First-principles data

formula & symmetry & system & theory & ΔH$_{f}$ [eV/atom] & observed \\
\hline
AlBCu$_{2}$Se$_{4}$ & I$\bar{4}$ & - & r²SCAN & -0.46 & - \\
BiF3 & Pnma & no spin & r2SCAN+rVV10 & -2.67 & BiF3 (Pnma): formation enthalpy -899.6 kJ/mol (solution calorimetry) \\
MgTiN2 & R-3m & - & HSE & -1.45 & - \\
scandium carbodiimide (Sc$_{2}$(CN$_{2}$)$_{3}$) & R$\bar{3}$c & - & r2SCAN+rVV10 & -0.90 & - \\
Sc4Cu3Zn & P4/mmm & - & r²SCAN & -0.31 & - \\
O$_{9}$P$_{3}$Sb & Cc & - & r²SCAN & -2.10 & - \\
CuO$_{4}$Ru & Pnc2 & - & vdW-DF-cx & -0.82 & - \\
AgCuGeHgTe$_{4}$ & I$\bar{4}$ & - & r2SCANh & -0.18 & - \\
PtSnO4 & I41md & - & r²SCAN & -1.23 & - \\
La6Mg23P & Fm-3m & - & r²SCAN & -0.25 & - \\
Cu$_{3}$GeS$_{4}$ & I$\bar{4}$2m & - & r²SCAN & -0.43 & - \\
PbS$_{6}$Ta$_{3}$ & P6$_{3}$/mcm & - & r2SCAN+rVV10 & -1.19 & - \\
Co$_{2}$Ga$_{3}$Ti$_{3}$ & P4/mmm & - & r²SCAN & -0.45 & - \\
Bi$_{4}$In$_{2}$Se$_{9}$ & P$\bar{3}$c1 & - & HSE06+D3 & -0.40 & - \\
In3AlP4 & I-42m & - & HSEsol & -0.41 & - \\
Bi$_{4}$CaO$_{9}$ & Cmc2$_{1}$ & - & HSE & -1.23 & - \\
thorium digermanide (ThGe$_{2}$) & Cmmm & - & r²SCAN & -0.68 & - \\
Ag$_{2}$S$_{3}$Si & Cc & - & r2SCAN+rVV10 & -0.46 & - \\
Ba$_{7}$N$_{6}$Zr & Pbcn & - & r²SCAN & -0.85 & - \\
Cd$_{2}$Ge$_{2}$K$_{2}$O$_{7}$ & C222$_{1}$ & - & PBE0 & -1.61 & - \\
MnPd$_{7}$ & Fm$\bar{3}$m & - & r²SCAN & -0.20 & - \\
lithium yttrium molybdate (LiYMo$_{2}$O$_{8}$) & P$\bar{1}$ & - & r²SCAN & -2.60 & - \\
PtSc$_{2}$Sn & P2$_{1}$/m & - & r²SCAN & -1.04 & - \\
NiZn$_{4}$ & P2$_{1}$3 & - & r²SCAN & -0.16 & - \\
MoNi8 & I4/mmm & - & r2SCAN+rVV10 & 0.00 & - \\
Cs$_{2}$F$_{6}$Pa & Cmcm & - & r2SCAN+rVV10 & -3.74 & - \\
LuPtSn & P-62m & - & r²SCAN & -1.13 & - \\
Co$_{2}$HfPa & I4/mmm & - & r²SCAN & -0.07 & - \\
AgGaMg$_{2}$Te$_{4}$ & I$\bar{4}$ & - & r²SCAN & -0.68 & - \\
AsNiO$_{3}$ & P$\bar{1}$ & - & r2SCAN+U & -1.33 & - \\
ZrNiSb & Pnma & - & r²SCAN & -0.69 & - \\
MgNZr$_{2}$ & R$\bar{3}$m & - & r²SCAN & -0.97 & - \\